{"formula": "zinc-blende gallium(III) phosphide", "xc": "DFT (r2SCAN)", "mean atomic volume [Å³ per atom]": 20.3, "expt.": "volume = 20.24 Å³/atom (diffraction)"}
{"formula": "BaMg2S3", "sg": "Immm", "xc": "Boltzmann equation in r2SCAN", "relative coherence contribution to the lattice thermal conductivity at 300 K (BTE, r2SCAN) [%]": 7.42, "κph anisotropy ratio (max/min, 300 K, r2SCAN-BTE)": 1.58, "lattice thermal conductivity along the least conductive direction at 300 K (BTE, r2SCAN) [W m-1 K-1]": 2.71, "mean phonon Γ/ω at 300 K (r2SCAN BTE) [%]": 2.90, "Tr(κL)/3 at 300 K from DFT (r2SCAN) and the Boltzmann transport equation [W m-1 K-1]": 3.39, "r²SCAN κl,avg at T = 300 K and grain size d = 20 nm [W m-1 K-1]": 1.94}
{"formula": "RbGdSe2", "sg": "R-3m", "xc": "DFT (r2SCAN)", "shear modulus G [GPa]": 24, "Young's modulus (Y) [GPa]": 59}
{"formula": "Sc7NCl12", "sg": "R-3", "case": "(11-20) surface", "xc": "DFT (r2SCAN)", "surface energy per unit area [J/m²]": 0.16}